Calculated properties

[HSE06 hybrid DFT] MgZn2SSe2 [#156]: V/N = 23.0 A^3/atom
[HSE06 hybrid DFT] ordered LaRuSn0.25Ge0.25Si0.5 [#107]: V/N = 22.5 A^3/atom
[r2SCAN meta-GGA] LiSeAsS [#8]: V/N = 20.6 A^3/atom
[rev-vdW-DF2] NbMoSe3Te [#44]: V/N = 22.4 A^3/atom
[GGA-PBEsol] ZnWO4 [#14]: V/N = 11.1 A^3/atom; vs measured: ZnWO4 (P2/c): volume 11.07 Å³/atom (293 K, diffraction)
[MACE-MPA-0 (machine-learned potential)] ilmenite-type ZnSnO3 [R-3]: V/N = 11.9 A^3/atom
[rev-vdW-DF2] ordered Sn0.5Ge0.5Se0.125S0.875 [#1]: V/N = 23.1 A^3/atom
[HSE06 hybrid DFT] ordered Mg0.4Zn0.6S [#44]: V/N = 21.0 A^3/atom
[PET-OMAD-S (machine-learned potential)] YAg2GaAl [P4/nmm]: V/N = 19.1 A^3/atom
[PET-OMAD-S (machine-learned potential)] ordered CsI1.5Br0.5 [#8]: V/N = 51.8 A^3/atom
[GGA-PBEsol] ordered LaPSe0.5S0.5 [#62]: V/N = 23.2 A^3/atom
[r2SCAN+D3(BJ)] Sb2Te3 [P-3m1]: V/N = 33.3 A^3/atom; vs measured: Sb2Te3 (R-3m): volume 31.24 Å³/atom (diffraction)
[SevenNet-l3i5 (machine-learned potential)] Cs2AlH3F2 [#38]: V/N = 22.4 A^3/atom
[r2SCAN meta-GGA] ordered BaMg2Sb0.5As0.5Bi [#8]: V/N = 31.9 A^3/atom
[SevenNet-0 (machine-learned potential)] Ta8HfVB12 [#12]: V/N = 10.8 A^3/atom
[MS1] KScTe4 [P4/nbm]: V/N = 32.8 A^3/atom
[GGA-PBEsol] BaCa6 [#148]: V/N = 42.4 A^3/atom
[GGA-PBEsol] Pb6S2SeTe3 [#12]: V/N = 29.8 A^3/atom
[EAM (force field)] CoPt [#11]: V/N = 12.7 A^3/atom; vs measured: CoPt (P4/mmm): volume 13.34 Å³/atom (diffraction)
[SevenNet-0 (machine-learned potential)] CaPt2In [#194]: V/N = 20.9 A^3/atom
[r2SCAN meta-GGA] La3GaO [#12]: V/N = 29.1 A^3/atom
[r2SCAN+D4] Na6OTe2 [#164]: V/N = 23.0 A^3/atom
[r2SCAN meta-GGA] HfTiSn [#189]: V/N = 20.4 A^3/atom
[r2SCAN meta-GGA] Rh [#166]: V/N = 13.8 A^3/atom; vs measured: Rh (Fm-3m): volume 13.75 Å³/atom (diffraction)